RhSeCl (P6_3mc); r2SCAN; calculated minimum direct band gap 1.77 eV
ZnSnSb2 (I-42d); r²SCAN+rVV10; calculated minimum direct band gap 0.25 eV; vs observed: band gap 0.4 eV
SrVHO2 (P4/mmm); r2SCAN; calculated minimum direct band gap 0.53 eV
SnI2 (Pnma); HSE06; calculated minimum direct band gap 2.28 eV; vs observed: SnI2 (layered 2H-PbI2 type (1T) monolayer, P-3m1): band gap 2.9 eV (monolayer, film, scanning tunnelling spectroscopy)